DFT results

Within r2SCAN+D3(BJ)-ATM, In₂Ca₂S₅ (#164) is found to have a calculated lowest direct bandgap of 1.144 eV.

Within HISS, SnCaTe₂ (#123) is found to have a calculated lowest direct bandgap of 0.587 eV and a hole eff. mass (directional harmonic avg.) of 0.051 m_0.

Within DD-RSH-CAM, spinel CdIn2O4 (Fd-3m) (+2.4% biaxial strain in the (111) plane, other dimensions held) is found to have a calculated lowest direct bandgap of 3.405 eV.

Within r²SCAN, ordered MgS₀.₄Te₀.₆ (#119) (+5.4% [110]/[001] shear strain) is found to have a calculated lowest direct bandgap of 2.826 eV.

OsTaLiGe (#216) was studied in HSE06, where its calculated lowest direct bandgap equals 2.253 eV.

Within HSE06, Al₄SrS₇ (#15) is found to have a calculated lowest direct bandgap of 3.860 eV.

In₂ZnS₂Se₂ (#1) (pressure: 2 GPa) was studied in r²SCAN, where its calculated lowest direct bandgap equals 1.736 eV.

Within HSE06+D3(BJ), LuHAt2 (P63/mmc) is found to have a calculated lowest direct bandgap of 3.452 eV.

wolframite-type GaTaO4 (P2/c) was studied in HSE06, where its calculated lowest direct bandgap equals 5.378 eV.

Within HSE06, Ga₂Te₅ (#87) is found to have a calculated lowest direct bandgap of 1.698 eV. Measurements on Ga2Te5 (I4/m) find a smallest direct gap of 1.36 eV (film, optical absorption corrected for scattering).

Within HSE06, TiAg₃F₇ (#8) is found to have a calculated lowest direct bandgap of 3.667 eV.

Within HSE06, orthorhombic tridymite (SiO₂) (#20) (biaxial ε∥ = -2%, (100) plane) is found to have a calculated lowest direct bandgap of 7.534 eV, a strain energy of 3.587 meV atom⁻¹ and an average of the two in-plane principal stresses (tension taken as positive) of -1.910 GPa. In the lab, unstrained SiO2 (P42/mnm) shows an optical gap of 8.75 eV (single crystal, 290 K, optical absorption threshold).